[rev-vdW-DF2] WNbS2Te2 in P3m1, -2% uniaxial strain along [11-20]: density of states at the Fermi level = 0.868 states/eV per atom, energy relative to the unstrained cell = 3.982 meV/atom, uniaxial stress, positive in tension = -2.802 GPa
[DFT (LDA)] titanium dioxide (TiO2) in P42/nmc: volume = 9.3 Å³ per atom; vs expt.: TiO2 (P42/mnm): volume 10.41 Å³/atom (diffraction)
[GW (G0W0@PBE)] HfZr2TiO8 in C222, -3% biaxial strain in the (001) plane, other dimensions held: theoretical band gap = 4.91 eV
[PW91] rhombohedral GaLaO3 in R-3c: theoretical band gap = 3.26 eV; vs expt.: GaLaO3 (orthorhombic perovskite, Pnma): band gap 4.4 eV
[DFT-PBEsol] FeCO3 in R-3c, at 5 GPa: lattice constant a = 4.648 Å, lattice constant c = 14.50 Å, density = 4.254 g/cm³, mean distance to the nearest neighbour = 1.450 Å, mean distance from the Fe site to its 6 nearest neighbours = 2.080 Å; vs expt.: FeCO3 (siderite, R-3c) at ambient pressure: density 3.96 g/cm³ (specific gravity); FeCO3 (siderite, calcite type, R-3c) at ambient pressure: a = 4.689, c = 15.373 Å
[PBE+D3(BJ)] NaCl-type lutetium monosulfide, -2% biaxial strain in the (110) plane: energy relative to the unstrained cell = 9.056 meV/atom, mean in-plane stress, positive in tension = -4.210 GPa
[MACE-MPA-0 (machine-learned potential)] HfZrSi2O8 in I-4m2, +3% biaxial strain in the (001) plane, other dimensions held: lowest optical phonon at the zone centre (negative if imaginary) = 149.6 cm⁻¹
[PBE+U] MnNi2B2O6 in Pnnm: formation energy = -2.11 eV per atom